Computed values

Ba₂AgSi₃ in #70, +2.4% uniaxial strain along [001]
functional: PBE
a: 8.610 Å
lattice parameter b: 14.93 Å
c: 20.32 Å
volumetric mass density: 4.747 g/cm3
nearest-neighbor distance averaged over all atoms: 2.782 Å
minimum first-shell distance around Ba: 3.413 Å
observed: Ba2AgSi3 (Fddd): a = 8.613, b = 14.927, c = 19.639 Å (diffraction, on the paper's own axes)

ordered Cd₀.₅Hg₀.₅S₀.₅Se₀.₅ in #160
functional: MACE-MPA-0 (machine-learned potential)
heat of formation: -0.39 eV/atom

ordered PbHf₀.₅Zr₀.₅O₃ in #123, on the lattice of Pb2TiZrO6
functional: r2SCAN+rVV10
calculated direct band gap: 2.788 eV

V3Sb2Se3 in P-62m, +2.4% uniaxial strain along [0001], other dimensions held
functional: PBEsol
net magnetization: 0.45 Bohr magnetons per atom

sinoite (Si₂N₂O), +0.5% uniaxial strain along [001]
functional: PBE
a: 8.959 Å
lattice parameter b: 5.545 Å
c: 4.920 Å
volumetric mass density: 2.722 g/cm3
nearest-neighbor distance averaged over all atoms: 1.678 Å
minimum first-shell distance around O: 1.639 Å
observed: Si2N2O (Cmc21): a = 8.843, b = 5.473, c = 4.835 Å (on the paper's own axes); unstrained Si2N2O (sinoite, Cmc21): density = 2.84 g/cm³ (calculated from X-ray cell)

Sc₂O₂S in #194, +1.5% uniaxial strain along [1-100], other dimensions held
functional: PET-OMAD-S (machine-learned potential)
elastic strain energy: 2.088 meV/atom
tension-positive uniaxial stress: 3.306 GPa

CsCl-type MgRh
functional: SCAN
calculated bandgap: 0.00 eV

Mg₄Zn₃O₇ in #12, C2/m order with 52% unlike pairs
functional: PBEsol
volumetric mass density: 5.051 g/cm3
nearest-neighbor distance averaged over all atoms: 2.108 Å
a: 13.05 Å
lattice parameter b: 3.000 Å
c: 7.337 Å
lattice parameter β (conventional cell): 111.9 deg

C2/c clinoferrosilite (FeSiO₃)
functional: PBE+U
a: 10.11 Å
lattice parameter b: 9.163 Å
c: 5.439 Å
lattice parameter β (conventional cell): 111.4 deg

ZrSe₂, atomically thin sheet, +1.5% uniaxial strain in its plane, at right angles to a shortest lattice vector
functional: GFN1-xTB (tight binding)
lowest zone-centre optic mode frequency (negative when imaginary): 106.7 cm-1

InB7N8 in Amm2, at 4 GPa
functional: GFN1-xTB (tight binding)
calculated direct band gap: 0.752 eV

CsRb in P4/mmm, +1% biaxial strain in the (100) plane
functional: LDA
electronic density of states near the Fermi level (within about 0.2 eV): 0.999 states/eV per atom
Fermi velocity averaged over the Fermi surface: 4.555 10⁵ m/s
elastic strain energy: 0.289 meV/atom
mean biaxial stress (tension positive): 0.056 GPa

ZrSnS4, sheet
functional: HSE06
calculated bandgap: 1.14 eV

zinc blende Si₀.₅Ge₀.₅
functional: PBEsol
arithmetic mean of the Voigt and Reuss shear moduli: 56.30 GPa
VRH Young's modulus: 137.3 GPa
energy relative to the P3m1 phase: -5.81 meV/atom

ordered ZnSe₀.₅S₀.₂₅Te₀.₂₅ in #6, -0.75% biaxial strain in the (010) plane
functional: Stillinger-Weber (force field)
elastic strain energy: 1.060 meV/atom
mean biaxial stress (tension positive): -0.984 GPa

LiI in P63mc, -1.2% biaxial strain in the (0001) plane
functional: PBEsol
calculated bandgap: 4.23 eV
observed: LiI (P63mc): optical gap = 6.12 eV (film, exciton spectrum)

CdGa2Se4 in P1
functional: PBEsol
volumetric mass density: 5.375 g/cm3
nearest-neighbor distance averaged over all atoms: 2.435 Å
a: 6.867 Å
lattice parameter b: 6.870 Å
c: 7.913 Å
observed: CdGa2Se4 (defect chalcopyrite, I-4): density = 5.32 g/cm³

PbSnP₂ in #156
functional: PET-OMAD-S+D3(BJ) (machine-learned potential)
atomic volume: 28.4 Å³ per atom

Se in #152, +2% uniaxial strain along [11-20]
functional: PBE+D3(BJ)
remark: doubtful
static relative permittivity: 24.3
observed: unstrained Se (hexagonal, P3121): static permittivity = 8.5 (300 K)

rock salt MgS, +2% biaxial strain in the (001) plane
functional: PBEsol
volumetric mass density: 2.615 g/cm3
nearest-neighbor distance averaged over all atoms: 2.564 Å
minimum first-shell distance around S: 2.564 Å
longest S–X distance (X = first-shell neighbor): 2.642 Å
strain along the (001) plane normal: -1.015 %
observed: unstrained MgS (Fm-3m): density = 2.68 g/cm³ (pycnometry)

Cs2O in R-3m, +3% uniaxial strain along [1-100], other dimensions held
functional: mBJ
calculated bandgap: 2.86 eV
observed: Cs2O (R-3m): band gap = 2.0 eV (n-type)

ZrGeSi in #15, on the lattice of TiGeSi
functional: PBEsol
nearest-neighbor distance averaged over all atoms: 2.557 Å
average distance from the Zr site to its 10 nearest neighbors: 2.717 Å

BeLu₂P₂S in #187
functional: PBE
heat of formation: -0.98 eV/atom

BaPbHfZrO₆ in #47, -2% uniaxial strain along [010]
functional: r2SCAN
atomic volume: 14.4 Å³ per atom

GaAl₂PAs₂ in #119, +2% biaxial strain in the (001) plane
functional: PET-OMAD-S (machine-learned potential)
remark: without LO-TO splitting
ω_max(Γ): 397 cm-1

LuAlO₃ in #194
functional: PBE
atomic volume: 11.6 Å³ per atom

InGa3AlAs5 in C2, C2 order with 50% unlike pairs
functional: LDA
calculated bandgap: 0.31 eV

ordered Na₀.₅Li₀.₅Mn₂S₄ in #216, +1% biaxial strain in the (110) plane, other dimensions held
functional: PBEsol
highest spin moment of any atom: 2.526 Bohr magnetons
elastic strain energy: 1.628 meV/atom
mean biaxial stress (tension positive): 1.548 GPa

In₃As₂Sb in #156
functional: PBEsol
arithmetic mean of the Voigt and Reuss shear moduli: 23.50 GPa
VRH Young's modulus: 60.95 GPa
elastic modulus C11: 85.43 GPa
elastic modulus C12: 34.75 GPa
elastic modulus C13: 28.94 GPa
elastic modulus C33: 94.22 GPa

rutile TiO₂ in #136, +1.5% biaxial strain in the (001) plane
functional: PBEsol
remark: doubtful
conduction-band effective mass: 0.83 m_e
observed: unstrained TiO2 (anatase, I41/amd): electron mass = 1 m_e (approximate)

La2SO6 in C2/c
functional: PBE
a: 14.47 Å
lattice parameter b: 4.316 Å
c: 8.447 Å
volumetric mass density: 5.349 g/cm3
nearest-neighbor distance averaged over all atoms: 1.891 Å
lattice parameter β (conventional cell): 107.1 deg
observed: a = 14.349, b = 4.285, c = 8.386 Å (powder, neutron and X-ray diffraction, on the paper's own axes), density = 5.58 g/cm³ (X-ray density)

Ti3ReS7Te in P3m1, on the lattice of Mo3ReS7Te
functional: rVV10
nearest-neighbor distance averaged over all atoms: 2.451 Å
average distance from the Ti site to its 6 nearest neighbors: 2.425 Å